DFT results

| formula | symmetry | case | functional | result | experiment |
|---|---|---|---|---|---|
| Al1 Be2 N1 O2 | P3m1, no. 156 | - | hybrid DFT (HSE06) | computed E$_g$ (direct) 6.79 eV | - |
| Ba4 Hf2 Mn2 O11 | P4$_2$/mmc, no. 131 | - | hybrid DFT (HSE06) | computed E$_g$ (direct) 2.09 eV | - |
| In2 S3 | R3m, no. 160 | - | r2SCAN+rVV10 | computed E$_g$ (direct) 1.68 eV | In2 S3 (β, I41/amd): smallest direct gap = 2.03 eV (300 K, optical) |
| BaYNiO4 | Pnma | - | hybrid DFT (HSE06) | computed E$_g$ (direct) 2.03 eV; density ρ 6.41 g/cm^3 | - |
| LiFeP2O7 | P-1 | - | DFT (r2SCAN) | computed E$_g$ (direct) 2.00 eV | LiFeP2O7 (P21): optical gap = 2.58 eV (single crystal, absorption edge in optical transmission) |
| MnTiIrO6 | Pmn21 | - | r2SCAN+U | computed E$_g$ (direct) 0.20 eV | - |
| Gd2 Ir1 O5 | P2$_1$, no. 4 | - | DFT (r2SCAN) | computed E$_g$ (direct) 0.52 eV | - |
| Ga1 O1 | Pnma, no. 62 | - | hybrid DFT (HSE06) | computed E$_g$ (direct) 3.68 eV | - |
| Hf1 Mg2 O4 | P4$_1$22, no. 91 | ISPIN = 1 | DFT (r2SCAN) | computed E$_g$ (direct) 5.58 eV | - |
| Li5MgMn2N3S | Pc | - | hybrid DFT (HSE06) | computed E$_g$ (direct) 2.35 eV | - |
| Cl6 Cs4 Mn1 | P4/mnc, no. 128 | - | r2SCAN+U+rVV10 | computed E$_g$ (direct) 4.30 eV | - |
| Al2 Cu1 Ga1 O5 | P2$_1$/m, no. 11 | - | DFT (r2SCAN) | computed E$_g$ (direct) 1.95 eV | - |